Calculated properties

| crystal | space group | theory | result | experimental value |
|---|---|---|---|---|
| tetragonal Ga2SnBi2 | I4/mmm | MS-PBEl | mean density of states in a window of roughly ±0.4 eV centred on EF 0.461 states/eV per atom | - |
| monoclinic lanthanum tantalate (LaTaO4) | P2/c | PBEsol | mean atomic volume 13.6 Å³ per atom | LaTaO4 (Cmc21): volume = 13.70 Å³/atom (diffraction) |